Computed values

Calculations on CNTaW (space group Pmm2, no. 25) with MS2 yield a density of states within about 0.2 eV of the Fermi level of 0.075 states/eV per atom.

Calculations on face-centered cubic Pt with GGA-PBE yield a lattice constant a of 3.968 Å, a density of 20.74 g/cm³ and a mean distance to the nearest neighbour of 2.806 Å. As measured, it has a = 3.92 Å (cubic) and a density of 21.5 g/cm³ (cubic, 298 K).

Calculations on a 2D sheet of ordered MoS1.5Se0.5 (+2% in-plane biaxial strain) with HSE06@PBE yield a computed band gap of 1.97 eV.

With GGA-PBE, we obtain for fcc Co a density of states within about 0.2 eV of the Fermi level of 1.173 states/eV per atom, a mean Fermi velocity of 3.733 10⁵ m/s, a spin polarisation near the Fermi level of -73.60 % and a largest spin moment on one atom of 1.693 μB. When Co (cubic close-packed (fcc), nanocrystalline, Fm-3m) is measured, the ordered moment is 1.8 μB (film, 21.6 nm, for Co, 300 K, SQUID magnetometry).

Calculations on In2GaBN4 (space group Pm) with LAK yield a volume of 12.2 Å³/atom.

Calculations on Ge6Si5Sn (space group P3m1, no. 156) (biaxially strained by -1.5% in the (0001) plane) with GGA-PBEsol yield a volume of 21.8 Å³/atom.

Calculations on SiGe (space group P3m1) (+3% biaxial strain in the (0001) plane) with MACE-MPA-0 (machine-learned potential) yield a lowest optical phonon at the zone centre (negative if imaginary) of 63.10 cm⁻¹.

Calculations on ordered Hf0.25Ti0.75O2 (space group P2/c, no. 13) (P2/c-ordered, unlike-pair fraction 25%) with GGA-PBEsol yield an energy relative to the C222 order of -1.217 meV/atom.

Calculations on B2Ga2N3P (space group Pmm2, no. 25) with rev-vdW-DF2 yield a lattice constant a of 3.053 Å, a lattice constant b of 6.707 Å, a lattice constant c of 5.334 Å, a density of 3.559 g/cm³ and a mean distance to the nearest neighbour of 1.709 Å.

Calculations on hexagonal Laves phase Fe2Ti with GGA-PBE yield a density of states within about 0.4 eV of the Fermi level of 1.134 states/eV per atom, a spin polarisation near the Fermi level of -7.18 % and a largest spin moment on one atom of 1.677 μB. In the lab, it shows an ordered moment of 1.4 μB (for Fe, the largest, on the 6h site, at 4 K).

With rev-vdW-DF2, we obtain for h-BN (space group P63/mmc, no. 194) (+1.12% [11-20]/[1-100] shear strain) an energy relative to the unstrained cell of 1.196 meV/atom and a shear stress of 3.830 GPa.

Calculations on N6NbTa5 (space group R3, no. 146) (under 12 GPa) with GGA-PBE yield a computed band gap of 0.00 eV.

Calculations on NbS2 (space group P-3m1, no. 164) with GFN1-xTB (tight binding) yield a density of states within about 0.2 eV of the Fermi level of 1.104 states/eV per atom, a mean Fermi velocity of 2.091 10⁵ m/s, a shear modulus (Hill average) of 31.58 GPa, a Young's modulus (Hill average) of 83.61 GPa, an elastic constant C11 of 118.6 GPa and an elastic constant C12 of 39.58 GPa.

With GGA-PBEsol, we obtain for calcite-type CO3Sr (space group R-3c, no. 167) (+1.5% [1-100] uniaxial strain) (remark: doubtful) a hole mass (harmonic mean over directions) of 2.453 m_e.

With GGA-PBEsol, we obtain for SrCaNCl (space group R3m) a formation energy of -1.80 eV/atom.

With GGA-PBEsol, we obtain for Al2TaTi (space group Pmmm, no. 47) a volume of 16.0 Å³/atom.

Calculations on Ge3Si2Sn (space group Imm2, no. 44) (biaxially strained by +1.2% in the (001) plane) with RPBE yield a computed band gap of 0.27 eV.

Calculations on C3Sn2 (space group R3m, no. 160) with rVV10 yield a density of 6.108 g/cm³, a mean distance to the nearest neighbour of 1.923 Å, a lattice constant a of 3.185 Å, a lattice constant c of 50.76 Å and a mean distance from the Sn site to its first shell of neighbours of 2.236 Å.

With GGA-PBE, we obtain for Be3O4Pb (space group P-62c, no. 190) a lowest optical phonon at the zone centre (negative if imaginary) of 24.49 cm⁻¹.

Calculations on In3P2As (space group P3m1) with GFN1-xTB (tight binding) yield a shear modulus (Hill average) of 20.98 GPa, a Young's modulus (Hill average) of 56.60 GPa, an elastic constant C11 of 94.74 GPa, an elastic constant C12 of 48.38 GPa, an elastic constant C13 of 43.25 GPa and an elastic constant C33 of 101.5 GPa.

Calculations on rhombohedral BaO3Ti (-2% [0001] uniaxial strain) with GGA-PBE yield an energy relative to the unstrained cell of 3.727 meV/atom and a uniaxial stress, positive in tension of -4.250 GPa.

Calculations on Cu3Mn (space group Cmmm, no. 65) (+1.5% [010] uniaxial strain) with GGA-PBEsol (remark: not the ground state) yield a lattice constant a of 5.131 Å, a lattice constant b of 7.259 Å, a lattice constant c of 2.571 Å, a density of 8.518 g/cm³, a mean distance to the nearest neighbour of 2.565 Å and a shortest distance from Cu to its first shell of neighbours of 2.565 Å.

With SevenNet-0 (machine-learned potential), we obtain for N2OSiTi (space group Cc, no. 9) (-1% [001] uniaxial strain) (remark: without LO-TO splitting) a highest zone-center phonon frequency of 900 cm-1.

With SCC-DFTB (tight binding), we obtain for C (space group Fd-3m, no. 227) (under 6 GPa) a computed band gap of 7.01 eV. In the lab, C (diamond, Fd-3m) at ambient pressure shows a band gap of 5.4 eV (0 K).

Calculations on CGeSn2 (space group P-4m2, no. 115) with optB88-vdW yield a density of states within about 0.2 eV of the Fermi level of 0.084 states/eV per atom, a shear modulus (Hill average) of 37.98 GPa, a Young's modulus (Hill average) of 94.73 GPa, an elastic constant C11 of 115.6 GPa, an elastic constant C12 of 34.40 GPa and an elastic constant C13 of 42.24 GPa.

With GGA-PBE, we obtain for ordered PdGe0.25Si0.75 (space group Pm, no. 6) (+1% [100] uniaxial strain) a lattice constant a of 5.745 Å, a lattice constant b of 3.452 Å, a lattice constant c of 6.238 Å, a density of 7.820 g/cm³, a mean distance to the nearest neighbour of 2.475 Å and a shortest distance from Ge to its first shell of neighbours of 2.540 Å.

With GGA-PBEsol, we obtain for ordered Al1.5Ga0.5O3 (space group R3, no. 146) a formation energy of -2.85 eV/atom.

With r²SCAN, we obtain for NbP (space group I41md) a lattice constant a of 3.337 Å, a lattice constant c of 11.45 Å, a density of 6.454 g/cm³ and a mean distance to the nearest neighbour of 2.538 Å. In the lab, it shows a = 3.335, c = 11.379 Å (non-centrosymmetric tetragonal, 300 K, powder XRD) and a density of 6.5 g/cm³ (tetragonal, 298 K).

With GGA-PBE, we obtain for Ge3Si5C4 (space group Pm) (+2.4% biaxial strain in the (100) plane) a density of states within about 0.4 eV of the Fermi level of 0.175 states/eV per atom and a mean in-plane stress, positive in tension of 4.005 GPa.

With SevenNet-l3i5 (machine-learned potential), we obtain for ordered InAs0.5Sb0.5 (space group P3m1, no. 156) (biaxially strained by +3% in the (0001) plane, cell otherwise fixed) a lowest optical phonon at the zone centre (negative if imaginary) of 41.45 cm⁻¹.

With GGA-PBEsol, we obtain for GeMn3 (space group Pm-3m, no. 221) a lowest optical phonon at the zone centre (negative if imaginary) of 183.2 cm⁻¹.

Calculations on ordered Sn0.5Si0.5O2 (space group I41md, no. 109) (-0.5% [001] uniaxial strain) with GGA-PBE yield a volume of 10.3 Å³/atom.